Relaxed structures from a DFT study of F on S's site in Sb2S3 (Pnma)

They can include metastable forms and reference structures, such as a clean host or a free molecule. Learned potentials proposed many of the starting structures, and made any amorphous part.

A periodic cell (FS71Sb48, charge +1), relaxed in r2SCAN+rVV10:
120
Lattice="0 11.4668 -11.2231 0 -11.4668 -11.2231 -11.522 0 -11.2231" pbc="T T T"
S -11.512 -0.474 -29.826
Sb -11.509 3.179 -29.8
Sb -9.579 -1.161 -28.089
Sb -11.511 -4.552 -27.311
S -7.606 1.467 -27.056
F -10.923 1.596 -26.952
S -11.506 -2.303 -26.302
S -7.665 -2.302 -26.339
Sb -9.549 2.518 -25.815
S -9.587 -5.231 -25.576
S -9.594 6.227 -25.589
S -9.604 0.504 -24.315
S -5.728 0.523 -24.276
Sb -9.586 -3.207 -24.062
Sb -5.739 -3.206 -24.061
S -11.515 -8.019 -23.466
S -7.689 3.428 -23.533
S -11.508 -4.302 -22.795
S -7.646 -4.298 -22.789
S -11.521 7.162 -22.781
S -7.683 7.17 -22.789
Sb -11.519 -10.309 -22.5
Sb -11.486 1.151 -22.527
Sb -7.651 1.162 -22.53
Sb -3.839 1.161 -22.518
Sb -9.615 -6.944 -21.816
Sb -9.568 4.54 -21.775
Sb -5.744 4.563 -21.727
S -9.586 -1.448 -21.44
S -5.742 -1.427 -21.42
S -1.907 -1.418 -21.428
S -9.598 10.04 -21.424
S -9.591 2.273 -20.786
S -5.783 2.27 -20.795
S -9.589 -9.166 -20.745
S -1.914 2.307 -20.726
Sb -11.508 -2.545 -20.18
Sb -7.667 -2.542 -20.17
Sb -3.82 -2.512 -20.154
Sb -7.68 8.946 -20.157
Sb -11.514 8.977 -20.139
S -11.5 -6.255 -19.99
S -7.609 -6.286 -19.98
S -3.835 -6.249 -19.958
S -7.683 5.202 -19.999
S -3.864 5.195 -19.966
S -11.514 -0.533 -18.654
S -7.677 -0.528 -18.641
S -3.823 -0.502 -18.608
S -7.672 10.953 -18.623
Sb -11.519 3.157 -18.453
Sb -7.685 3.185 -18.471
Sb -7.641 -8.326 -18.396
Sb -3.832 3.167 -18.422
S -9.599 -3.468 -17.894
S -5.75 -3.436 -17.869
S -5.753 8.013 -17.875
S -9.594 8.052 -17.861
S -1.906 -3.395 -17.838
S -9.553 -7.224 -17.229
S -5.736 -7.18 -17.167
S -1.901 -7.176 -17.205
S -1.89 4.215 -17.211
S -9.621 4.293 -17.227
S -5.786 4.288 -17.193
Sb -9.602 -1.205 -16.905
Sb -5.777 -1.177 -16.874
Sb -1.929 -1.141 -16.853
Sb -5.735 10.274 -16.882
Sb -11.521 -4.597 -16.129
Sb -7.673 -4.573 -16.116
Sb -3.831 -4.548 -16.112
Sb -7.668 6.904 -16.111
Sb -3.834 6.882 -16.126
S -7.748 1.417 -15.864
S -3.81 -10.029 -15.829
S -3.919 1.511 -15.782
S -11.515 -2.337 -15.141
S -7.684 -2.309 -15.127
S -3.834 -2.287 -15.112
S -3.821 9.146 -15.138
Sb -5.703 -8.899 -14.561
Sb -1.909 -8.932 -14.575
Sb -9.629 2.532 -14.584
Sb -5.866 2.559 -14.594
S -5.753 -5.215 -14.364
S -1.916 -5.227 -14.356
S -5.75 6.245 -14.366
S -1.915 6.218 -14.367
Sb -2.116 2.549 -14.305
S -1.836 0.42 -13.113
S -9.627 0.512 -13.053
S -5.824 0.507 -13.073
S -1.895 -10.941 -13.039
Sb -9.606 -3.225 -12.846
Sb -5.765 -3.203 -12.831
Sb -1.915 -3.21 -12.833
Sb -1.914 8.24 -12.839
S -3.743 3.344 -12.519
S -3.81 -8.026 -12.259
S -7.707 3.44 -12.275
S -0.003 3.428 -12.274
S -3.846 -4.301 -11.567
S -3.826 7.175 -11.562
Sb -3.875 1.12 -11.33
Sb -7.699 1.153 -11.329
Sb -1.946 -6.894 -10.5
Sb -1.841 4.559 -10.475
Sb -5.801 4.619 -10.422
S -5.751 -1.432 -10.209
S -1.917 -1.45 -10.219
S -5.656 2.263 -9.662
S -1.951 2.261 -9.575
Sb -3.831 -2.545 -8.955
S -0.007 5.195 -8.773
S -3.829 -0.534 -7.419
Sb -3.815 3.192 -7.228
S -1.91 -3.466 -6.667
Sb -1.907 -1.201 -5.679
S -0.008 1.433 -4.635

A periodic cell (FS71Sb48, charge -1), relaxed in r2SCAN+rVV10:
120
Lattice="0 11.4668 -11.2231 0 -11.4668 -11.2231 -11.522 0 -11.2231" pbc="T T T"
Sb -11.481 3.191 -29.775
Sb -9.571 -1.15 -28.065
S -7.753 1.435 -27.006
S -7.688 -2.273 -26.336
Sb -9.688 2.711 -25.665
S -9.593 -5.2 -25.547
S -9.62 6.258 -25.547
S -9.543 0.639 -24.198
S -5.807 0.565 -24.161
Sb -9.604 -3.182 -24.017
Sb -5.764 -3.183 -24.012
S -11.518 -8.048 -23.503
S -11.425 3.504 -23.337
S -7.624 3.536 -23.263
S -11.516 -4.277 -22.765
S -7.679 -4.292 -22.758
S -7.684 7.185 -22.749
Sb -11.494 -10.278 -22.472
Sb -11.466 1.149 -22.534
Sb -3.838 1.192 -22.457
Sb -7.637 1.247 -22.36
Sb -9.525 -6.937 -21.746
Sb -9.552 4.607 -21.601
Sb -5.738 4.599 -21.573
S -5.763 -1.455 -21.389
S -1.938 -1.454 -21.394
S -9.596 -1.438 -21.388
S -9.608 10.031 -21.385
S -9.584 -9.197 -20.747
S -1.867 2.29 -20.7
S -5.713 2.319 -20.59
S -9.567 2.372 -20.547
Sb -3.85 -2.564 -20.126
Sb -7.681 -2.542 -20.108
Sb -7.675 8.934 -20.137
S -7.63 -6.344 -19.985
S -11.464 -6.248 -19.954
S -3.872 -6.252 -19.937
S -3.745 5.191 -19.846
S -7.613 5.284 -19.823
S -11.515 -0.503 -18.6
S -7.672 -0.514 -18.604
S -3.843 -0.534 -18.617
S -0.021 -0.522 -18.608
S -7.689 10.951 -18.599
Sb -7.665 -8.312 -18.362
Sb -7.669 3.195 -18.413
Sb -3.777 3.108 -18.256
S -1.932 -3.477 -17.843
S -9.595 -3.419 -17.838
S -5.762 -3.436 -17.831
S -5.754 8.042 -17.845
S -9.608 8.056 -17.83
S -9.581 -7.232 -17.15
S -5.773 -7.177 -17.134
S -1.975 -7.188 -17.12
S -9.604 4.28 -17.129
S -5.687 4.3 -17.106
S -1.784 4.252 -17.126
Sb -1.908 -1.187 -16.878
Sb -5.745 10.313 -16.851
Sb -9.574 -1.155 -16.849
Sb -5.716 -1.147 -16.835
F -0.891 1.234 -16.284
Sb -7.681 -4.557 -16.078
Sb -3.852 -4.564 -16.08
Sb -0.017 -4.566 -16.073
Sb -7.698 6.917 -16.087
Sb -3.863 6.916 -16.088
S -3.9 1.446 -15.868
S -3.905 -10.025 -15.758
S -7.686 1.446 -15.812
S -7.689 -2.295 -15.079
S -3.863 -2.31 -15.066
S 0 -2.308 -15.075
S -3.843 9.182 -15.092
Sb -1.304 2.452 -14.734
Sb -5.693 2.576 -14.67
Sb -5.856 -8.936 -14.57
Sb -1.958 -8.922 -14.484
Sb -9.606 2.543 -14.534
S -5.778 -5.225 -14.316
S -1.924 -5.208 -14.319
S -1.921 6.247 -14.332
S -5.773 6.277 -14.332
S -5.707 0.541 -13.05
S -1.656 0.521 -13.127
S -1.97 -10.951 -12.984
S -9.585 0.497 -13.039
Sb -9.599 -3.193 -12.799
Sb -5.754 -3.196 -12.82
Sb -1.918 -3.177 -12.804
Sb -1.918 8.267 -12.813
S -3.74 3.494 -12.284
S -3.85 -7.999 -12.173
S -7.668 3.434 -12.249
S -3.836 -4.279 -11.537
S -3.849 7.176 -11.546
S -0.005 7.181 -11.534
Sb -7.625 1.13 -11.353
Sb -3.818 1.248 -11.315
Sb -5.683 4.521 -10.557
Sb -1.96 -6.889 -10.421
Sb -1.909 4.575 -10.419
S -5.76 -1.425 -10.169
S -1.911 -1.423 -10.177
S -5.679 2.228 -9.603
S -1.914 2.318 -9.447
Sb -3.831 -2.522 -8.908
Sb 0 -2.52 -8.906
Sb -0.01 8.929 -8.911
S -0.028 5.259 -8.645
S -3.834 -0.502 -7.384
Sb -3.833 3.19 -7.195
Sb -0.009 3.209 -7.202
S -1.923 -3.419 -6.615
Sb -1.902 -1.157 -5.623
Sb -0.016 -4.552 -4.85
S -0.04 1.453 -4.534
S -0.009 -2.282 -3.865

A periodic cell (FS71Sb48, atomic moments summing to 0.5 μB), relaxed in r2SCAN+rVV10:
120
Lattice="0 11.4668 -11.2231 0 -11.4668 -11.2231 -11.522 0 -11.2231" pbc="T T T"
Sb -11.518 3.196 -29.742
Sb -9.588 -1.142 -28.062
S -7.555 1.429 -27.02
S -7.685 -2.279 -26.327
Sb -9.519 2.434 -25.872
S -9.608 6.224 -25.554
S -9.595 -5.209 -25.546
S -9.534 0.502 -24.238
S -5.718 0.545 -24.197
Sb -9.609 -3.186 -24.025
Sb -5.765 -3.185 -24.025
S -11.477 3.455 -23.468
S -11.52 -8.017 -23.439
S -7.654 3.459 -23.432
S -11.52 -4.285 -22.761
S -7.676 -4.288 -22.762
S -7.69 7.176 -22.757
Sb -11.511 -10.288 -22.47
Sb -11.498 1.162 -22.544
Sb -3.839 1.182 -22.459
Sb -7.669 1.192 -22.442
Sb -9.618 4.549 -21.753
Sb -9.577 -6.909 -21.714
Sb -5.816 4.584 -21.684
S -9.598 -1.442 -21.392
S -5.763 -1.441 -21.395
S -1.925 -1.432 -21.394
S -9.612 10.038 -21.389
S -9.592 -9.153 -20.684
S -9.597 2.296 -20.725
S -5.749 2.318 -20.679
S -1.897 2.331 -20.66
Sb -7.679 -2.55 -20.137
Sb -11.518 -2.544 -20.145
Sb -3.838 -2.535 -20.13
Sb -7.686 8.938 -20.132
S -7.622 -6.272 -19.968
S -3.826 -6.261 -19.981
S -11.5 -6.237 -19.921
S -7.691 5.234 -19.939
S -3.837 5.237 -19.923
S -7.683 -0.532 -18.607
S -3.856 -0.518 -18.605
S -0.023 -0.486 -18.579
S -7.69 10.955 -18.595
Sb -7.64 -8.284 -18.43
Sb -11.521 3.206 -18.444
Sb -7.689 3.216 -18.432
Sb -3.853 3.209 -18.443
S -9.601 -3.461 -17.85
S -5.759 -3.458 -17.839
S -1.928 -3.438 -17.829
S -5.761 8.026 -17.849
S -9.614 8.069 -17.823
S -9.546 -7.235 -17.168
S -5.723 -7.175 -17.153
S -1.911 -7.161 -17.166
S -9.626 4.311 -17.174
S -1.898 4.243 -17.148
S -5.775 4.301 -17.148
Sb -9.602 -1.196 -16.866
Sb -5.774 -1.196 -16.854
Sb -1.937 -1.169 -16.852
Sb -5.742 10.289 -16.858
Sb -7.686 -4.589 -16.081
Sb -3.844 -4.567 -16.069
Sb -0.006 -4.548 -16.062
Sb -7.686 6.916 -16.083
Sb -3.848 6.895 -16.096
F -0.85 1.385 -15.959
S -3.801 -10.033 -15.784
S -7.722 1.446 -15.8
S -3.964 1.442 -15.788
S -7.692 -2.321 -15.096
S -3.862 -2.312 -15.067
S -0.001 -2.287 -15.069
S -3.84 9.16 -15.105
Sb -1.97 2.444 -14.676
Sb -5.689 -8.912 -14.535
Sb -1.899 -8.927 -14.519
Sb -9.628 2.538 -14.53
Sb -5.829 2.574 -14.527
S -5.769 -5.231 -14.319
S -1.917 -5.218 -14.317
S -1.929 6.237 -14.337
S -5.772 6.265 -14.336
S -1.843 0.476 -13.09
S -1.908 -10.939 -12.981
S -9.618 0.52 -13.001
S -5.805 0.529 -13.02
Sb -9.611 -3.219 -12.819
Sb -5.769 -3.203 -12.816
Sb -1.927 -3.184 -12.807
Sb -1.924 8.262 -12.823
S -3.801 3.417 -12.336
S -3.811 -8.009 -12.192
S -7.712 3.438 -12.225
S -3.844 -4.287 -11.54
S -3.846 7.181 -11.549
S -0.009 7.173 -11.54
Sb -7.666 1.158 -11.264
Sb -3.825 1.179 -11.301
Sb -1.949 -6.886 -10.465
Sb -1.874 4.536 -10.548
Sb -5.72 4.558 -10.493
S -5.77 -1.428 -10.17
S -1.917 -1.438 -10.18
S -5.697 2.263 -9.566
S -1.917 2.274 -9.555
Sb -3.838 -2.532 -8.919
Sb -0.004 8.962 -8.892
S -0.018 5.205 -8.76
S -3.831 -0.519 -7.389
S 0.001 -0.531 -7.388
Sb -3.811 3.214 -7.215
S -1.923 -3.456 -6.629
Sb -1.91 -1.192 -5.641
Sb -0.011 -4.591 -4.863
S -0.011 1.432 -4.574
S -0.002 -2.324 -3.881

A periodic cell (FS71Sb48, charge +1), relaxed in r2SCAN+rVV10:
120
Lattice="0 11.4668 -11.2231 0 -11.4668 -11.2231 -11.522 0 -11.2231" pbc="T T T"
Sb -9.596 -1.147 -28.08
S -7.606 1.508 -26.999
S -7.691 -2.285 -26.339
S -9.604 -5.231 -25.579
S -9.605 6.215 -25.589
Sb -9.427 2.547 -25.53
S -9.677 0.409 -24.337
S -5.7 0.509 -24.294
Sb -9.616 -3.216 -24.058
Sb -5.767 -3.204 -24.056
S -7.787 3.336 -23.737
S -11.52 3.431 -23.491
S -7.679 -4.304 -22.789
S -7.701 7.171 -22.782
Sb -7.649 1.11 -22.551
Sb -3.827 1.148 -22.548
Sb -9.573 -6.904 -21.727
Sb -9.673 4.573 -21.681
Sb -5.702 4.627 -21.63
S -9.599 -1.451 -21.441
S -5.774 -1.433 -21.429
S -1.923 -1.425 -21.423
S -9.613 10.048 -21.425
S -5.866 2.266 -20.881
S -9.571 2.267 -20.797
S -9.611 -9.166 -20.721
S -1.934 2.298 -20.742
Sb -7.687 -2.552 -20.17
Sb -3.839 -2.519 -20.156
Sb -7.696 8.951 -20.154
S -7.662 -6.279 -19.969
S -3.844 -6.261 -19.995
S -11.52 5.189 -19.992
S -3.898 5.178 -19.974
S -7.685 5.222 -19.948
S -7.696 -0.533 -18.639
S -3.852 -0.513 -18.618
S -0.012 -0.476 -18.599
Sb -0.009 3.185 -18.573
S -7.701 10.959 -18.603
Sb -7.693 -8.299 -18.415
Sb -3.879 3.139 -18.376
Sb -11.517 3.156 -18.44
Sb -7.705 3.19 -18.446
S -9.614 -3.465 -17.884
S -5.766 -3.452 -17.871
S -1.928 -3.414 -17.852
S -5.772 8.032 -17.868
S -9.619 8.067 -17.837
S -9.633 -7.244 -17.216
S -5.74 -7.176 -17.194
S -1.898 -7.17 -17.223
S -1.962 4.244 -17.228
S -9.616 4.29 -17.197
S -5.789 4.285 -17.162
Sb -9.614 -1.203 -16.894
Sb -5.792 -1.193 -16.879
Sb -1.947 -1.16 -16.859
Sb -5.745 10.289 -16.869
Sb -7.688 -4.58 -16.128
Sb -3.857 -4.561 -16.104
Sb -0.015 -4.555 -16.082
Sb -7.692 6.92 -16.109
Sb -3.856 6.893 -16.115
S -3.773 -10.045 -15.865
S -11.514 1.429 -15.852
S -7.712 1.438 -15.825
S -3.915 1.466 -15.833
F -0.568 1.624 -15.7
S -7.702 -2.318 -15.138
S -3.856 -2.299 -15.113
S -0.017 -2.303 -15.078
S -3.838 9.157 -15.127
Sb -5.657 -8.911 -14.596
Sb -1.893 -8.933 -14.584
Sb -9.616 2.538 -14.573
Sb -1.975 2.529 -14.582
Sb -5.821 2.571 -14.562
S -5.778 -5.224 -14.363
S -5.772 6.249 -14.363
S -1.931 6.23 -14.364
S -1.939 -5.231 -14.35
S -1.894 -10.953 -13.05
S -1.923 0.507 -13.092
S -9.628 0.525 -13.038
S -5.79 0.531 -13.047
Sb -9.618 -3.227 -12.837
Sb -5.79 -3.206 -12.835
Sb -1.939 -3.205 -12.838
Sb -1.922 8.249 -12.844
S -3.818 -8.028 -12.26
S -7.712 3.441 -12.26
S -3.838 3.428 -12.305
S -0.006 -8.022 -12.246
S -3.875 -4.297 -11.564
S -0.015 -4.303 -11.569
S -3.843 7.176 -11.567
S -0.005 7.16 -11.556
Sb -0.005 -10.308 -11.274
Sb -0.041 1.148 -11.307
Sb -7.69 1.162 -11.293
Sb -3.874 1.166 -11.294
Sb -1.893 -6.943 -10.591
Sb -1.958 4.546 -10.545
Sb -5.776 4.56 -10.503
S -5.782 -1.426 -10.194
S -1.929 -1.448 -10.214
S -5.74 2.269 -9.563
S -1.922 2.277 -9.559
Sb -0.002 -2.545 -8.953
Sb -3.851 -2.538 -8.946
Sb -0.004 8.979 -8.916
S -0.013 -6.258 -8.765
S -3.845 -0.528 -7.414
S -0.005 -0.531 -7.429
Sb -3.833 3.192 -7.239
S -1.926 -3.463 -6.666
Sb -1.917 -1.199 -5.676
Sb -0.008 -4.593 -4.898
S -0.007 -2.334 -3.914

A periodic cell (FS35Sb24, charge +1), relaxed in r2SCAN+rVV10 with forces of up to 0.16 eV/Å left:
60
Lattice="0 0 -11.2231 0 -11.4668 0 -11.522 0 0" pbc="T T T"
Sb -1.953 -6.984 -10.647
Sb -9.633 -6.907 -10.437
Sb -5.748 -6.838 -10.385
S -9.613 -1.428 -10.186
S -5.792 -1.416 -10.169
S -1.933 -1.433 -10.19
S -5.817 -9.234 -9.706
S -9.539 -9.208 -9.533
S -1.928 -9.19 -9.541
Sb -7.7 -2.531 -8.904
Sb -3.846 -2.522 -8.903
Sb -0.01 -2.494 -8.903
S -11.496 -6.287 -8.771
S -3.902 -6.303 -8.767
S -7.644 -6.279 -8.686
S -3.84 -0.526 -7.369
S -0.008 -0.493 -7.364
Sb -11.506 -8.321 -7.35
S -7.7 -0.533 -7.347
Sb -3.838 -8.338 -7.16
Sb -7.673 -8.317 -7.134
S -1.913 -3.451 -6.612
S -9.607 -3.431 -6.589
S -5.753 -3.448 -6.613
S -9.622 -7.273 -5.967
S -1.906 -7.215 -6.046
S -5.715 -7.181 -5.913
Sb -9.614 -1.17 -5.614
Sb -5.772 -1.198 -5.605
Sb -1.937 -1.187 -5.629
Sb -7.654 -4.573 -4.854
Sb -11.502 -4.59 -4.844
Sb -3.832 -4.574 -4.84
S -3.83 -10.003 -4.635
F -0.607 -9.948 -4.592
S -7.636 -9.968 -4.549
S -7.685 -2.303 -3.876
S -3.833 -2.309 -3.861
S 0.001 -2.343 -3.847
Sb -1.905 -8.979 -3.401
Sb -5.715 -8.88 -3.342
Sb -9.461 -8.96 -3.085
S -9.572 -5.259 -3.105
S -1.919 -5.256 -3.098
S -5.754 -5.218 -3.098
S -9.695 -11.082 -1.873
S -5.703 -10.968 -1.854
S -1.866 -10.991 -1.878
Sb -9.584 -3.248 -1.567
Sb -5.742 -3.206 -1.566
Sb -1.892 -3.234 -1.584
S -7.796 -8.149 -1.302
S -3.772 -8.049 -1.096
S -11.501 -8.045 -0.997
S -11.493 -4.332 -0.298
S -7.646 -4.304 -0.292
S -3.827 -4.299 -0.294
Sb -7.629 -10.37 -0.09
Sb -0.026 -10.359 -0.073
Sb -3.835 -10.335 -0.118

A periodic cell (FS71Sb48, charge +1), relaxed in r2SCAN+rVV10:
120
Lattice="0 11.4668 -11.2231 0 -11.4668 -11.2231 -11.522 0 -11.2231" pbc="T T T"
Sb -11.519 3.188 -29.806
Sb -9.586 -1.147 -28.082
S -7.587 1.506 -27.005
S -7.68 -2.285 -26.343
S -9.593 -5.229 -25.583
S -9.597 6.218 -25.591
Sb -9.39 2.546 -25.538
S -9.667 0.418 -24.337
S -5.688 0.513 -24.294
Sb -9.607 -3.218 -24.056
Sb -5.755 -3.204 -24.058
S -7.766 3.341 -23.739
S -11.517 -8.021 -23.471
S -11.499 3.428 -23.487
S -7.671 -4.302 -22.789
S -11.518 7.162 -22.78
S -7.687 7.17 -22.783
Sb -3.803 1.147 -22.557
Sb -11.507 -10.309 -22.498
Sb -7.626 1.115 -22.543
Sb -9.566 -6.898 -21.731
Sb -9.667 4.562 -21.694
Sb -5.707 4.616 -21.637
S -9.592 -1.45 -21.441
S -5.768 -1.429 -21.428
S -1.914 -1.423 -21.424
S -9.602 10.047 -21.422
S -5.851 2.262 -20.882
S -9.558 2.263 -20.802
S -9.594 -9.161 -20.728
S -1.923 2.299 -20.746
Sb -11.518 -2.545 -20.177
Sb -7.679 -2.549 -20.173
Sb -3.829 -2.514 -20.157
Sb -7.683 8.952 -20.153
Sb -11.517 8.977 -20.14
S -7.645 -6.277 -19.977
S -3.835 -6.261 -20.005
S -11.498 5.19 -19.999
S -7.668 5.221 -19.956
S -3.895 5.179 -19.984
S -11.52 -0.533 -18.652
S -7.687 -0.536 -18.637
S -3.843 -0.512 -18.618
S -0.004 -0.477 -18.6
S -7.686 10.962 -18.607
Sb -11.505 3.156 -18.456
Sb -7.675 -8.297 -18.426
Sb -3.867 3.146 -18.394
Sb -7.695 3.189 -18.448
S -9.605 -3.47 -17.884
S -5.755 -3.456 -17.872
S -1.919 -3.416 -17.857
S -5.76 8.031 -17.872
S -9.608 8.069 -17.845
S -9.618 -7.248 -17.223
S -5.726 -7.178 -17.198
S -1.887 -7.175 -17.234
S -1.953 4.247 -17.235
S -9.606 4.294 -17.209
S -5.779 4.292 -17.17
Sb -9.607 -1.206 -16.897
Sb -5.779 -1.196 -16.88
Sb -1.933 -1.161 -16.861
Sb -5.736 10.288 -16.874
Sb -11.517 -4.593 -16.126
Sb -7.675 -4.585 -16.125
Sb -3.845 -4.565 -16.111
Sb -0.005 -4.555 -16.091
Sb -7.68 6.92 -16.113
Sb -3.84 6.896 -16.116
S -3.758 -10.051 -15.869
S -11.504 1.427 -15.864
S -7.699 1.439 -15.828
S -3.908 1.467 -15.834
F -0.611 1.565 -15.77
S -11.519 -2.336 -15.137
S -7.692 -2.322 -15.136
S -3.847 -2.305 -15.113
S -0.003 -2.302 -15.087
S -3.828 9.157 -15.125
Sb -5.635 -8.911 -14.6
Sb -1.88 -8.933 -14.594
Sb -9.608 2.536 -14.58
Sb -1.957 2.503 -14.614
Sb -5.811 2.573 -14.555
S -5.763 -5.224 -14.363
S -1.922 -5.23 -14.354
S -1.922 6.229 -14.366
S -5.764 6.251 -14.366
S -1.876 -10.952 -13.055
S -5.778 0.525 -13.055
S -1.897 0.495 -13.101
S -9.621 0.524 -13.045
Sb -9.606 -3.227 -12.837
Sb -5.776 -3.204 -12.838
Sb -1.929 -3.204 -12.838
Sb -1.912 8.249 -12.848
S -3.799 -8.031 -12.275
S -7.705 3.435 -12.269
S -3.81 3.424 -12.315
S -3.863 -4.299 -11.566
S -0.006 -4.304 -11.569
S -3.833 7.177 -11.567
Sb -0.021 1.142 -11.31
Sb -7.674 1.156 -11.302
Sb -3.85 1.16 -11.307
Sb -1.888 -6.943 -10.596
Sb -1.935 4.537 -10.556
Sb -5.758 4.559 -10.507
S -5.766 -1.426 -10.196
S -1.919 -1.449 -10.216
S -5.725 2.263 -9.583
S -1.917 2.273 -9.563
Sb -3.838 -2.537 -8.945
S -0.005 -6.251 -8.771
S -3.83 -0.526 -7.417
Sb -3.819 3.189 -7.254
S -1.915 -3.469 -6.667
Sb -1.908 -1.204 -5.68

A periodic cell (FS35Sb24, charge -1), relaxed in r2SCAN+rVV10:
60
Lattice="0 0 -11.2231 0 -11.4668 0 -11.522 0 0" pbc="T T T"
Sb -3.831 -10.277 -11.212
Sb -9.575 -6.928 -10.558
Sb -5.771 -6.894 -10.488
Sb -1.849 -6.908 -10.543
S -9.619 -1.43 -10.091
S -5.78 -1.403 -10.134
S -1.906 -1.383 -10.105
S -5.692 -9.184 -9.543
S -1.875 -9.162 -9.498
S -9.589 -9.14 -9.443
Sb -3.842 -2.487 -8.907
S -3.811 -6.237 -8.756
Sb -11.505 -2.472 -8.767
Sb -7.706 -2.5 -8.805
S -11.514 -6.238 -8.739
S -7.621 -6.237 -8.743
Sb -11.498 -8.272 -7.333
S -7.69 -0.469 -7.33
S -3.853 -0.486 -7.341
S -0.01 -0.419 -7.267
Sb -7.618 -8.253 -7.229
Sb -3.806 -8.196 -7.186
S -9.608 -3.598 -6.674
S -5.766 -3.445 -6.603
S -1.915 -3.383 -6.575
S -9.565 -7.325 -5.936
S -1.87 -7.166 -5.931
S -5.73 -7.107 -5.917
Sb -5.814 -1.178 -5.604
Sb -1.991 -1.134 -5.564
Sb -9.677 -1.042 -5.499
Sb -11.456 -4.508 -4.931
Sb -7.717 -4.528 -4.921
Sb -3.825 -4.565 -4.775
S -7.4 -10.082 -4.639
F -0.871 -9.977 -4.611
S -3.938 -9.931 -4.492
Sb -9.722 -9.734 -3.87
S -11.507 -2.263 -3.839
S -7.68 -2.304 -3.828
S -3.843 -2.293 -3.81
Sb -2.004 -8.908 -3.328
Sb -5.802 -8.806 -3.244
S -9.596 -5.227 -3.126
S -5.734 -5.2 -3.076
S -1.909 -5.188 -3.078
S -9.539 -11.162 -1.756
S -1.847 -10.934 -1.825
S -5.757 -10.88 -1.744
Sb -9.583 -3.237 -1.585
Sb -5.75 -3.189 -1.579
Sb -1.892 -3.199 -1.548
S -11.436 -8.009 -1.017
S -7.728 -8.022 -1.007
S -3.766 -8.042 -1.049
S -11.503 -4.305 -0.278
S -7.65 -4.29 -0.298
S -3.804 -4.254 -0.261
Sb -11.492 -10.289 -0.079
Sb -7.681 -10.302 -0.058

A periodic cell (FS35Sb24, charge -1), relaxed in r2SCAN+rVV10 with forces of up to 0.22 eV/Å left:
60
Lattice="0 0 -11.2231 0 -11.4668 0 -11.522 0 0" pbc="T T T"
Sb -3.876 -10.269 -11.196
Sb -9.611 -6.916 -10.556
Sb -5.814 -6.884 -10.487
Sb -1.89 -6.895 -10.541
S -9.605 -1.421 -10.083
S -5.766 -1.391 -10.123
S -1.89 -1.367 -10.085
S -5.733 -9.169 -9.532
S -1.899 -9.151 -9.493
S -9.609 -9.127 -9.438
Sb -3.828 -2.476 -8.889
Sb -7.688 -2.483 -8.793
S -7.649 -6.224 -8.739
S -3.836 -6.227 -8.749
S -0.016 -6.229 -8.736
Sb -11.488 -2.455 -8.749
Sb -11.521 -8.26 -7.327
S -7.676 -0.455 -7.321
S -3.843 -0.47 -7.325
Sb -7.64 -8.236 -7.216
Sb -3.827 -8.185 -7.182
S -11.51 -0.404 -7.249
S -9.592 -3.602 -6.658
S -5.757 -3.427 -6.594
S -1.901 -3.364 -6.568
S -9.591 -7.309 -5.931
S -1.891 -7.161 -5.92
S -5.747 -7.093 -5.907
Sb -5.808 -1.158 -5.596
Sb -1.985 -1.125 -5.545
Sb -9.673 -1.02 -5.475
Sb -11.416 -4.501 -4.932
Sb -7.685 -4.511 -4.912
Sb -3.796 -4.556 -4.751
S -7.402 -10.079 -4.643
S -3.935 -9.924 -4.484
F -0.81 -9.932 -4.489
Sb -9.743 -9.737 -3.869
S -11.49 -2.255 -3.834
S -7.662 -2.295 -3.806
S -3.824 -2.277 -3.803
Sb -2.039 -8.871 -3.275
Sb -5.814 -8.808 -3.247
S -9.582 -5.22 -3.121
S -5.709 -5.189 -3.06
S -1.899 -5.178 -3.059
S -9.569 -11.165 -1.751
S -1.889 -10.911 -1.794
S -5.776 -10.88 -1.74
Sb -9.578 -3.227 -1.581
Sb -5.739 -3.174 -1.571
Sb -1.883 -3.191 -1.53
S -11.467 -8.006 -1.011
S -7.752 -8.01 -1.008
S -3.8 -8.031 -1.031
S -11.495 -4.299 -0.266
S -7.638 -4.277 -0.294
S -3.791 -4.238 -0.239
Sb -7.712 -10.291 -0.062
Sb -0.01 -10.281 -0.059

A periodic cell (FS35Sb24, charge -1), relaxed in r2SCAN+rVV10:
60
Lattice="0 0 -11.2231 0 -11.4668 0 -11.522 0 0" pbc="T T T"
Sb -7.658 -10.28 -11.158
Sb -9.586 -6.858 -10.41
Sb -1.929 -6.896 -10.441
Sb -5.716 -6.839 -10.345
S -9.599 -1.47 -10.197
S -5.752 -1.48 -10.168
S -1.927 -1.425 -10.188
S -1.878 -9.164 -9.474
S -5.619 -9.139 -9.393
S -9.626 -9.058 -9.274
Sb -7.681 -2.626 -8.963
Sb -3.81 -2.58 -8.93
Sb -0.004 -2.508 -8.92
S -7.596 -6.182 -8.611
S -3.759 -6.237 -8.582
S -0.041 -6.209 -8.593
S -7.687 -0.616 -7.433
S -3.821 -0.558 -7.389
S -11.506 -0.498 -7.393
Sb -11.481 -8.279 -7.281
Sb -7.625 -8.284 -7.27
Sb -3.773 -8.303 -7.069
S -5.732 -3.497 -6.651
S -9.596 -3.463 -6.633
S -1.89 -3.423 -6.592
S -9.518 -7.244 -5.938
S -5.738 -7.209 -5.845
S -1.878 -7.199 -5.799
Sb -9.591 -1.197 -5.676
Sb -5.773 -1.235 -5.657
Sb -1.976 -1.12 -5.605
Sb -11.503 -4.567 -4.858
Sb -7.627 -4.615 -4.862
Sb -3.763 -4.572 -4.902
S -7.63 -10.272 -4.803
S -3.811 -10.088 -4.581
F -0.616 -9.985 -4.596
S -7.656 -2.334 -3.91
S -3.829 -2.292 -3.904
S -11.49 -2.319 -3.838
Sb -1.953 -8.981 -3.502
Sb -9.255 -8.876 -3.509
Sb -6.212 -8.803 -3.423
S -9.564 -5.245 -3.113
S -5.712 -5.209 -3.119
S -1.898 -5.192 -3.11
S -1.808 -10.927 -1.795
S -9.439 -10.84 -1.749
S -5.88 -10.817 -1.707
Sb -9.57 -3.205 -1.629
Sb -5.721 -3.201 -1.585
Sb -1.873 -3.164 -1.604
S -3.806 -7.933 -0.99
S -11.422 -7.905 -0.932
S -7.662 -7.915 -0.666
S -11.487 -4.276 -0.339
S -7.627 -4.317 -0.341
S -3.79 -4.29 -0.33
Sb -11.477 -10.227 -0.14
Sb -3.842 -10.188 -0.046
